Simulation summary

Q: What does r2SCAN+D4 give for Be4SO3 (P-43m)?
A: The mean clamped-ion dielectric constant is 3.659, the long-wavelength refractive index n_∞ averaged over polarisation directions is 1.913 and the signed birefringence (n_ε − n_ω) is 0.000.

Q: What does r2SCAN+D3(BJ)-ATM give for ThCa2Te3S (Amm2)?
A: The mean clamped-ion dielectric constant is 5.970 and the long-wavelength refractive index n_∞ averaged over polarisation directions is 2.443.

Q: What does PBEsol give for In3GaTeS3 (Pm) (+1% biaxial strain in the (001) plane) (remark: doubtful)?
A: The mean clamped-ion dielectric constant is 12.50 and the long-wavelength refractive index n_∞ averaged over polarisation directions is 3.536.

Q: What does PBEsol give for NiSrSO6 (P312) (remark: doubtful)?
A: The mean clamped-ion dielectric constant is 6.574 and the long-wavelength refractive index n_∞ averaged over polarisation directions is 2.564.

Q: What does PBEsol give for NaPt2S3 (R-3m) (remark: doubtful)?
A: The mean clamped-ion dielectric constant is 9.777 and the long-wavelength refractive index n_∞ averaged over polarisation directions is 3.127.

Q: What does PBEsol give for Ti3Pt3GeSi2 (Imm2) (remark: doubtful)?
A: The mean clamped-ion dielectric constant is 18.35, the orientation-averaged phonon thermal conductivity at 300 K is 23.93 W/m-K, the κ_l,avg (300 K, no isotope scattering) is 24.50 W/m-K and the long-wavelength refractive index n_∞ averaged over polarisation directions is 4.284.

Task: estimate the PBEsol result for Bi2Te3 (R-3c) (remark: doubtful).
Answer: mean clamped-ion dielectric constant 26.55 and long-wavelength refractive index n_∞ averaged over polarisation directions 5.153
Experimentally, Bi2Te3 (R-3m) has an electronic permittivity of 85 (in the basal plane) and a refractive index of 9.2 (single crystal, at 11000 nm, 118 K, infrared).

Q: What does r²SCAN give for Tl2ZnCl2 (I4/mmm) (on the lattice of HgTl2Cl2)?
A: The mean clamped-ion dielectric constant is 4.278 and the long-wavelength refractive index n_∞ averaged over polarisation directions is 2.068.

Task: estimate the PBEsol result for Sr4Sb2O (I4mm) (+2.4% biaxial strain in the (001) plane) (remark: doubtful: two programs disagree under PBEsol).
Answer: mean clamped-ion dielectric constant 8.642 and long-wavelength refractive index n_∞ averaged over polarisation directions 2.940

Q: What does PBEsol give for ordered Hf0.5Zr0.5O2 (Pmmn) (2 + 2 superlattice)?
A: The mean clamped-ion dielectric constant is 5.383 and the long-wavelength refractive index n_∞ averaged over polarisation directions is 2.320.

Q: What does PBEsol give for CaKSb (P63/mmc) (remark: doubtful)?
A: The mean clamped-ion dielectric constant is 9.012, the orientation-averaged phonon thermal conductivity at 300 K is 1.736 W/m-K, the lattice thermal conductivity κ_⊥ (normal to c) at 300 K is 1.859 W/m-K, the phonon thermal conductivity along the c-axis at 300 K is 1.489 W/m-K, the κ_l,avg (300 K, no isotope scattering) is 1.745 W/m-K and the long-wavelength refractive index n_∞ averaged over polarisation directions is 3.002.

Q: What does PBEsol give for Cs3NaMo2O8 (P-3m1)?
A: The mean clamped-ion dielectric constant is 2.935, the long-wavelength refractive index n_∞ averaged over polarisation directions is 1.713 and the signed birefringence (n_ε − n_ω) is 0.039.